crystal; symmetry; system; method; remark; result; observed
NaCl-type SnTe; -; -; PBE; doubtful: the gap is so narrow that the bands may be crossed or inverted; theoretical direct band gap 0.025 eV; band gap 0.18 eV (NaCl type, 300 K)
tetragonal ZnMgO2; P4/mmm; -; GW (G0W0 from PBE); -; theoretical direct band gap 4.452 eV; ZnMgO2 (alloy, P63mc): band gap 4.5 eV (film)
monoclinic TaNaS3; C2/m; at 2 GPa; mBJ; -; theoretical direct band gap 1.857 eV; -
rhombohedral Mg2AsCl; R3m; -1.5% biaxial strain in the (0001) plane; LAK; -; theoretical energy gap 0.35 eV; -
monoclinic In2Cu2SSe3; C2; -; LDA; -; mean atomic volume 22.6 Å3/atom; -
cubic TiSnO3; Pm-3m; on the lattice of PbTiO3; r²SCAN; -; directionally averaged hole effective mass (harmonic mean) 0.377 m_0; -
tetragonal Bi4MnHfCa2; P-4m2; -0.75% biaxial strain in the (001) plane; SevenNet-0 (machine-learned potential); -; mean atomic volume 28.9 Å3/atom; -
tetragonal Al4CuNiW2; P4/mmm; +1.6% biaxial strain in the (001) plane; PET-OMat-S (machine-learned potential); -; mean atomic volume 14.5 Å3/atom; -